{"compound": "(11-20)-oriented AlGa3P2Sb2 surface", "space_group": "P3m1", "system": "6.1 Å thick", "method": "HSE06", "ionization energy [eV]": 5.45}
{"compound": "Ga6PSb5", "space_group": "Pm", "system": "neutral missing antimony atom (site 1 of 5), 24 atoms per supercell", "method": "LDA", "density of states within about 0.4 eV of the Fermi level [states/eV per atom]": 0.297}
{"compound": "Re3S4SnTe4", "space_group": "R3m", "system": "arsenic dopant on a sulfur site (next to 3 Re), 1/16 substitution", "method": "HSE06", "density of states within about 0.4 eV of the Fermi level [states/eV per atom]": 0.317}
{"compound": "Bi6S2Se4Te3", "space_group": "P-1", "method": "r2SCAN", "remark": "doubtful: it includes the strain energy of another functional's geometry", "formation energy [eV per atom]": -0.33}
{"compound": "(100)-oriented Be2GeP4Sn surface", "space_group": "I-4", "system": "5.3 Å thick", "method": "HSE06", "remark": "doubtful: the cells may differ in a second way, such as a distortion that only some of them made, so their differences needn't come from the stated change", "electron affinity [eV]": 4.39}
{"compound": "rubidium palladium hydride (Rb2PdH2)", "space_group": "I4/mmm", "method": "PBEsol", "elastic constant C44 [GPa]": 4.85, "Poisson's ratio (Hill average)": 0.283, "longitudinal speed of sound in a polycrystal [km/s]": 2.606, "transverse speed of sound in a polycrystal [km/s]": 1.433, "elastic Debye temperature [K]": 167.7}
{"compound": "IrAuSn4", "system": "(101) film, about 11 Å thick ({111} on the underlying cubic axes), with Ge for the outermost Sn", "method": "rMS-RPBEl", "work function [eV]": 4.37}
{"compound": "(010)-oriented CoO5SrTe surface", "space_group": "C2/c", "system": "9.4 Å thick", "method": "PBEsol", "calculated band gap [eV]": 0.00}
{"compound": "GaSF", "space_group": "Pnnm", "system": "sheet, 3 layers", "method": "LDA", "calculated band gap [eV]": 3.23}
{"compound": "Ta6Mo intermetallic", "space_group": "R-3", "system": "(10-11) facet, 8.2 Å thick", "method": "r2SCAN", "mean distance to the nearest neighbour [Å]": 2.702, "distance between the film's outermost nuclei [Å]": 7.343, "shortest distance between two atoms [Å]": 2.618}
{"compound": "CLaSi2Ta2", "space_group": "P4/mmm", "method": "PBEsol", "volume [Å³ per atom]": 17.2}
{"compound": "barium ruthenium iridium arsenide (BaRuIrAs2)", "space_group": "I-4m2", "method": "PET-MAD-S 1.6 (machine-learned potential)", "remark": "without LO-TO splitting", "highest zone-center phonon [cm⁻¹]": 247}
{"compound": "strontium tin oxide (SrSnO3)", "space_group": "Cmcm", "system": "(110) facet, 12.2 Å thick", "method": "HSE06", "ionization energy [eV]": 5.67, "measured": "SrSnO3 (Pnma): ionisation energy = 7.923 eV (film, 11 nm, in situ UPS)"}
{"compound": "VPtSe4", "space_group": "C2/m", "system": "sheet, 1 layer", "method": "rVV10", "remark": "doubtful: the cells may differ in a second way, such as a distortion that only some of them made, so their differences needn't come from the stated change", "electron affinity [eV]": 4.91}
{"compound": "indium arsenide (InAs)", "space_group": "P42/mnm", "system": "(001) facet, 4.3 Å thick", "method": "r2SCAN", "ionization energy [eV]": 5.59, "measured": "InAs (F-43m): ionisation energy = 5.3 eV (photoemission threshold)"}
{"compound": "Sr3Mg2Al4 intermetallic", "space_group": "C2/m", "system": "(010) facet, 9.6 Å thick", "method": "PBEsol", "density of states within about 0.2 eV of the Fermi level [states/eV per atom]": 0.645}